First-principles data

* PdPtNi4B2 (Amm2), -0.8% biaxial strain in the (001) plane: hybrid DFT (HSE06) (remark: doubtful: it relaxed to a cell whose proportions differ from the given one's by over 8%) computed Eg 0.00 eV
* D019 V3Sn (P63/mmc), -1.5% biaxial strain in the (0001) plane: SG4 volume per atom 14.8 A^3/atom [experiment: unstrained V3Sn (P63/mmc): volume 15.99 Å³/atom (diffraction)]
* BaCuSO (Pmmm), +0.75% uniaxial strain along [001]: DFT (r2SCAN) maximum first-shell S–neighbour separation r_max 2.177 Å
* GaAlSbAs (Pmm2): DFT-PBEsol computed smallest direct gap 0.310 eV
* CdBe3Se2Te2 (R3m): MACE-MPA-0 (machine-learned potential) (remark: without LO-TO splitting) highest Γ-point phonon frequency 542 cm⁻¹
* Bi3S3O2 (I4/mmm), at 3 GPa: r2SCAN+D3(BJ) computed smallest direct gap 0.361 eV
* C14 Laves phase TaCo2, +3.6% biaxial strain in the (10-10) plane, other dimensions held: DFT (r2SCAN) mean nearest-neighbor separation 2.513 Å, shortest Co nearest-neighbour distance 2.371 Å, maximum first-shell Co–neighbour separation r_max 2.447 Å
* Ta2Ru4CoNi (P4/mmm), -2% uniaxial strain along [001]: DFT-PBEsol (remark: doubtful) strain-induced change in total energy 3.163 meV atom⁻¹
* BiSF (P4/nmm): MS-B86bl volume per atom 18.2 A^3/atom
* VS2 (P-6m2), on the lattice of MoS2: rev-vdW-DF2 net magnetic moment μ 0.27 Bohr magnetons per atom
* RaSrCaFeS6 (F-43m), spins alternating (001) planes: DFT (r2SCAN) net magnetic moment μ 0.00 Bohr magnetons per atom
* V2Ta3W2C7 (R3m): DFT (r2SCAN) density of states within about 0.4 eV of the Fermi energy 0.448 states/eV per atom
* Ti2V2C3 (R3m): GFN1-xTB (tight binding) volume per atom 10.0 A^3/atom
* MoCo3Si4 (R3), -1.5% biaxial strain in the (10-10) plane: DFT (r2SCAN) c-axis lattice parameter 7.898 Å, density 6.915 g cm⁻³, mean nearest-neighbor separation 2.298 Å, shortest Mo nearest-neighbour distance 2.392 Å, maximum first-shell Mo–neighbour separation r_max 2.819 Å, perpendicular strain ε⊥ along the (10-10) normal 1.268 %
* Pt4NiAl2Si3 (Amm2): DFT-PBEsol (remark: without LO-TO splitting) highest Γ-point phonon frequency 341 cm⁻¹
* YPdGa (P-62m), -1.6% biaxial strain in the (0001) plane: DFT (r2SCAN) average in-plane stress (σxx + σyy)/2 (tensile > 0) -2.373 GPa
* BiTaSe4 (Pnna): hybrid DFT (HSE06) computed Eg 0.19 eV
* HfIr5In4 (P4/mmm): PET-OMat-S (machine-learned potential) volume per atom 17.3 A^3/atom
* ordered In0.75Ga0.25As0.5Sb0.5 (Pmm2): optB88-vdW computed Eg 0.00 eV
* La5ZnPb3 (P63/mcm), -0.8% biaxial strain in the (0001) plane: hybrid DFT (HSE06) density of states within about 0.4 eV of the Fermi energy 0.846 states/eV per atom
* VFeCoAu (Pmmm): DFT (r2SCAN) (remark: doubtful) volume per atom 13.6 A^3/atom
* Nb3MoAl2C2 (P3m1): vdW-DF-cx volume per atom 14.2 A^3/atom
* In2Ga3AlAs6 (P2): DFT-PBEsol volume per atom 24.5 A^3/atom
* Mg2N (R-3m): r2SCAN+D3(BJ) volume per atom 15.0 A^3/atom
* GdCuGe (P63/mmc): DFT-PBEsol volume per atom 18.9 A^3/atom
* La2Ni4CuSi3 (P-4m2), -1.5% biaxial strain in the (110) plane, other dimensions held: optB88-vdW density of states within about 0.2 eV of the Fermi energy 0.677 states/eV per atom
* Ta2Si (ditantalum silicide) (I4/mcm), +1.6% uniaxial strain along [110]: DFT (r2SCAN) density of states within about 0.2 eV of the Fermi energy 0.495 states/eV per atom, strain-induced change in total energy 4.039 meV atom⁻¹, σ_uniaxial (tensile > 0) 5.072 GPa
* MoCoGe (Pnma): PET-OMat-S (machine-learned potential) ΔHf -0.16 eV per atom
* Na4ZnP2 (R-3m): hybrid DFT (HSE06) ΔHf -0.43 eV per atom
* SeO3 (selenium(VI) oxide) (Cmcm), at 4 GPa: HSE06+BSE binding energy of the lowest zero-momentum exciton 1.970 eV, photon energy of the first optically allowed exciton resonance 2.940 eV
* NbRuMo4 (Cmmm): HISS compression modulus 286 GPa
* XeC2O4F2 (P-1), on the lattice of XeN2O4F2: rVV10 mean nearest-neighbor separation 1.466 Å, mean distance d_avg of the 2 nearest atoms from the C site 1.172 Å